Simulation summary

r²SCAN gives Cs2NaInH6 (Fm-3m, cubic) (at a pressure of 4.5 GPa) a cell length a of 8.450 angstrom, a mass per unit volume of 4.510 g/cm^3, a mean nearest-neighbour distance of 2.183 angstrom, a minimum distance from In to its nearest neighbors of 1.937 angstrom, a d_max from In to its first coordination shell of 1.937 angstrom and a ΔV/V of -13.07 %. r²SCAN predicts that Ga2AlBSb4 (P3m1) (+2% biaxial strain in the (0001) plane) has a cell volume per atom of 27 Å³/atom. MS2 gives MgTiGa2 (P4/mmm, tetragonal) (-0.8% axial strain in the [001] direction) an electronic DOS in a window of about ±0.2 eV centered on the Fermi energy of 0.360 states/eV per atom, an average electron speed at the Fermi level of 5.567 10⁵ m/s, a strain-induced change in total energy of 0.613 meV/atom and a uniaxial normal stress (compression negative) of -1.189 GPa. PBEsol+U gives Be2Zn3Se4Te (R3m) (-3% biaxial strain in the (11-20) plane) a calculated band gap of 1.7 eV. HSE06 predicts that NbGe2 (Fddd) has a cell volume per atom of 16 Å³/atom. PET-OMAD-S (machine-learned potential) predicts that PdAu7 (Fm-3m, cubic) has a K0 of 168 GPa. PBE0-1/3 predicts that Fr2K2OI2 (I4/mmm) has a calculated direct band gap of 3.663 eV. HSEsol predicts that Mg2Ge4Te2SSe3 (Cm, monoclinic) has a calculated band gap of 0.6 eV. r²SCAN gives B2NP (P-4m2, tetragonal) (at a pressure of 6 GPa) a calculated direct band gap of 1.532 eV. LDA+U predicts that CaMn2O8 (P-3m1, trigonal) has a calculated band gap of 1.5 eV. GGA-PBEsol gives WMo2Ru5 (Fmm2, orthorhombic) a K0 of 319 GPa. HSE06 gives BaAlF6 (Fm-3m, cubic) (remark: without LO-TO splitting) a highest optical phonon frequency at Γ of 572 cm⁻¹. GW (G₀W₀@r2SCAN) predicts that Cd5S2Te3 (Imm2) has a calculated direct band gap of 1.306 eV. SG4 gives 3R-AgAlO2 (strained +4.5% in shear between [0001] and [11-20]) a lowest optical-branch frequency at the BZ center (negative for an imaginary mode) of 94.95 cm⁻¹, a one-third of the trace of the high-frequency dielectric tensor of 5.976 and a polarization-averaged long-wavelength refractive index of 2.445. optB88-vdW predicts that ZrSnS3Te (P3m1, trigonal) (remark: without LO-TO splitting) has a highest optical phonon frequency at Γ of 318 cm⁻¹. M05 gives Mg2GaPN4 (Pmn21) (-1.6% biaxial strain in the (001) plane) a calculated band gap of 5.5 eV. GGA-PBEsol predicts that MnNi3 (R-3m) has an electronic DOS in a window of about ±0.4 eV centered on the Fermi energy of 1.138 states/eV per atom, a degree of spin polarisation around EF of 17.39 % and a largest local magnetic moment (spin contribution) of 3.063 μ_B. Experimentally, MnNi3 (Cu3Au type, ordered, Pm-3m) has an ordered moment of 3.18 μB (for Mn, 298 K, neutron diffraction). GGA-PBEsol predicts that KTlI2 (R3m) has a lowest optical-branch frequency at the BZ center (negative for an imaginary mode) of 43.05 cm⁻¹, a one-third of the trace of the high-frequency dielectric tensor of 4.141, a polarization-averaged long-wavelength refractive index of 2.035 and a birefringence (ne − no) of -0.019. PET-MAD-S 1.6 (machine-learned potential) gives cubic BP (-2.4% axial strain in the [001] direction) a strain-induced change in total energy of 6.176 meV/atom and a uniaxial normal stress (compression negative) of -7.010 GPa. r²SCAN gives Co2NiSi3P6 (C2, monoclinic) a minimum distance from P to its nearest neighbors of 2.149 angstrom and a d_max from P to its first coordination shell of 2.267 angstrom. GGA-PBEsol predicts that TiZn6Rh (Fm-3m, cubic) has a cell volume per atom of 14 Å³/atom. GGA-PBEsol gives SrHgSi (P63/mmc) (+0.8% uniaxial strain along [0001]) (remark: without LO-TO splitting) a highest optical phonon frequency at Γ of 267 cm⁻¹. HSE03+SOC predicts that TaNb6VSe4 (I4mm, tetragonal) has an electronic DOS in a window of about ±0.4 eV centered on the Fermi energy of 0.488 states/eV per atom. r²SCAN gives In (I4/mmm) (+3% biaxial strain in the (100) plane, other dimensions held) an electronic DOS in a window of about ±0.2 eV centered on the Fermi energy of 0.422 states/eV per atom, an average electron speed at the Fermi level of 15.82 10⁵ m/s, a Drude plasma energy ħω_p averaged over directions of 10.16 eV, a (ρλ)_avg over directions of 7.762 10⁻¹⁶ Ω m² and an average in-plane stress (σxx + σyy)/2 (tensile > 0) of 2.327 GPa. Experiment gives unstrained In (I4/mmm) a plasma energy of 10.9 eV (unrestricted Drude plus two-Lorentz fit). SCAN predicts that Hf2CSe (P63/mmc, hexagonal) (remark: doubtful: it includes the strain energy of another functional's geometry) has an E_form of -1.3 eV/atom. GGA-PBEsol gives Ta2Sn (I4/mmm, tetragonal) an electronic DOS in a window of about ±0.2 eV centered on the Fermi energy of 0.450 states/eV per atom and an average electron speed at the Fermi level of 5.039 10⁵ m/s. r²SCAN gives SrMgZn2Ga2 (P-3m1, trigonal) an electronic DOS in a window of about ±0.2 eV centered on the Fermi energy of 0.342 states/eV per atom, a Drude plasma energy ħω_p averaged over directions of 4.938 eV, an in-plane Drude plasma frequency of 5.095 eV, a Drude plasma frequency for light polarized along c of 4.607 eV, a (ρλ)_avg over directions of 16.47 10⁻¹⁶ Ω m² and a (ρλ)_ab of 15.46 10⁻¹⁶ Ω m². optB88-vdW gives HfPt3 (Pm-3m) (on the lattice of VPt3) a lowest optical-branch frequency at the BZ center (negative for an imaginary mode) of 133.5 cm⁻¹. HSE06+D3(BJ) predicts that ZrSSe (P3m1, trigonal) has a calculated band gap of 1.3 eV. In experiments on ZrSSe (P-3m1), the band gap is 1.46 eV (single crystal, n-type, approximate). HSE06 predicts that CaZnGa2Al (I-4m2, tetragonal) ((001) in-plane biaxial strain of -1.5%) has a calculated band gap of 0.0 eV. vdW-DF-cx predicts that AgCd2GaSe4 (I-42m, tetragonal) has an electron effective mass m* of 0.05 m_e. r²SCAN predicts that Zn2BN2Cl (C2/c, monoclinic) has a calculated direct band gap of 3.666 eV.